[GGA-PBEsol] In₃Ga₄P₅As₂ (R3m), -1.5% equibiaxial strain in (0001): energy relative to the unstrained structure = 5.217 meV/atom, mean in-plane stress (negative in compression) = -2.378 GPa
[optPBE-vdW] MnMg₂TeO₆ (P1), ferromagnetic alignment: maximum local spin moment = 4.379 μ_B
[optB88-vdW] VHf₂Ge₂ (P4/mbm): electronic density of states near the Fermi level (within about 0.2 eV) = 0.554 states/eV per atom
[PBE0] Ga₂SeS (P2/m), uniaxial strain ∥ [010]: +0.5%: calculated energy band gap = 2.72 eV
[HSE06+D3] C2Cl4N3P (Cmcm), +1% biaxial strain in the (001) plane (remark: doubtful): electron effective mass = 4.81 m_e
[GGA-PBEsol] Cu₂AgSb₄ (R3̄m): elastic stiffness constant C44 = 14.66 GPa, polycrystalline Poisson's ratio ν (Hill average) = 0.431, speed of sound (longitudinal, polycrystalline) = 3.454 km s⁻¹, vt (polycrystal) = 1.204 km s⁻¹, Debye temperature from elastic constants = 145.9 K
[GGA-PBEsol] CuCo5 (C2/m): net magnetic moment μ = 1.31 Bohr magnetons per atom
[PET-OMat-S (machine-learned potential)] NiTa₃ (Pm3̄n): speed of sound (longitudinal, polycrystalline) = 4.421 km s⁻¹, vt (polycrystal) = 2.277 km s⁻¹, Debye temperature from elastic constants = 298.5 K
[GGA-PBEsol] NiPb₂F₆ (P3̄m1), using the Ba₂NiF₆ cell parameters: electron effective mass = 1.59 m_e
[r²SCAN+D3(BJ)-ATM] weberite-type NbLa₃O₇ (Pnma): calculated energy band gap = 3.44 eV; vs experimental value: NbLa3O7 (phase not stated): band gap 3.9 eV (powder)
[PET-OMat-S (machine-learned potential)] In₂Cu₂Pd₃ (C2/m): bulk modulus B0 = 126 GPa
[MACE-MPA-0 (machine-learned potential)] Nb2RuIrO8 (Imm2), +1.5% biaxial strain in the (001) plane: V/N = 11.8 Å^3/atom
[HSE] Mg₂SbPO₆ (Cmcm): calculated energy band gap = 4.59 eV
[PBEsol+D3(BJ)] Na9PTe3 (Pm-3m) (remark: without LO-TO splitting): highest optical phonon frequency at Γ = 288 cm^-1
[GGA-PBEsol] Ga₅AlCu₂La₂ (Amm2), uniaxial strain ∥ [001]: +1.2%: V/N = 18.7 Å^3/atom
[GGA-PBEsol] Tl₂AuTi (P4/mmm): V/N = 19.9 Å^3/atom
[r²SCAN+rVV10] Zn₃Ga₃Si₂TaO₁₄ (P321) (remark: doubtful: it includes the strain energy of another functional's geometry): formation energy = -2.33 eV per atom
[DD-RSH-CAM] post-perovskite MgSiO₃: calculated direct band gap = 8.972 eV; vs experimental value: MgSiO3 (enstatite, Pbca): band gap 8.8 eV (300 K, normal-incidence specular reflectance)
[DD-r²SCANH] TiRbPO₅ (Pna2₁), at a pressure of 10 GPa: calculated energy band gap = 6.15 eV; vs experimental value: TiRbPO5 (Pna21) at ambient pressure: optical gap 3.44 eV (along a, polarized transmission)
[PBEsol+DMFT] CrHf₅N₆ (C2/m) (remark: not the ground state): largest long-lived d-shell local moment in the paramagnetic state = 2.431 μ_B, max. instantaneous d moment = 2.731 μ_B
[OFR2] Ni₄TiZrTe₆ (Pm): electronic density of states near the Fermi level (within about 0.4 eV) = 0.813 states/eV per atom
[LDA] AlSiO3 (P-31m), +1.5% biaxial strain in the (0001) plane: calculated direct band gap = 5.121 eV
[GGA-PBEsol] TiHf₃O₈ (R3̄m), at a pressure of 16 GPa: V/N = 9.7 Å^3/atom
[PET-OMat-S (machine-learned potential)] MnMg₃O₄ (Cmmm): bulk modulus B0 = 144 GPa